HfNi2Si3 (space group I4/mmm) | r²SCAN | density: 7.67 g/cm³ | energy above competing phases: -4 meV/atom | cohesive energy: 5.61 eV/atom | states at Fermi level: 0.30 per eV per atom
orthorhombic LiZnI₃ (space group Cmc2₁) | HSE06+D3 | net magnetic moment: 0.00 μB/atom
trigonal CaZn₂F₆ (space group P3̄1m) | r²SCAN | formation energy: -3.12 eV/atom
Al4(P2S6)3 (space group C2) | derived from HSE06, and from the study of doping limits (r2SCAN+rVV10, against HSE06's band edges) | span between the two doping limits: 1.64 eV
orthorhombic Ba₂WO₅ (space group Pnma), (0 0 1) surface plane, atoms: as cut | r2SCAN+rVV10 | semilocal ionisation energy: 3.37 eV | semilocal electron affinity: 0.12 eV
Ba2FeNbO6 (space group Fm-3m) | r²SCAN | formation energy: -2.85 eV/atom
Nb2C (space group Pnma) | RPBE | adsorption energy of H by RPBE: -1.07 eV
orthorhombic GeTe (space group Pnma) | r2SCAN+D4 | shear modulus: 13 GPa | Young's modulus: 34 GPa; vs experimental value: GeTe (R3m): shear modulus = 23.4 GPa (ultrasonic pulse-echo time of flight), Young's modulus = 50.9 GPa (resonant ultrasound spectroscopy at room temperature)